Simulation summary

compound, symmetry, case, measured, theory, calculated Eg^dir [eV]
NaIrTe₂, "P6₃/mmc, hexagonal", -, -, DSH, 1.306
Ag₂ZnSiS₂Se₂, "Fmm2, orthorhombic", in the unit cell of Ag₂CdSiS₂Se₂, -, DD-RSH-CAM+SOC, 1.849
LiBTiO4, I-4, -, -, DD-r²SCANH, 7.253
LiO, "C2/m, monoclinic", -, "LiO (P63/mmc): optical gap = 3.0 eV (powder, 295 K, UV/Vis diffuse reflectance)", DFT-HSE06, 5.267